ordered HgSe<sub>0.25</sub>Te<sub>0.75</sub> (I-42m) | DFT-PBEsol | E<sub>f</sub>: -0.16 eV per atom
reidite (ZrSiO4) (I41/a) | rigid-ion Morse (force field) | V/N: 9.9 Å³/atom; vs expt.: volume 9.81 Å³/atom (diffraction)
RbMgCl<sub>3</sub> (Pm-3m) | DFT-PBEsol | theoretical bandgap energy: 4.26 eV
TeSe<sub>3</sub>O<sub>8</sub> (Ama2), -1% uniaxial strain parallel to [010] | HSE06+D3(BJ) | lowest ω<sub>opt</sub>(Γ) (< 0 if imaginary): 27.85 1/cm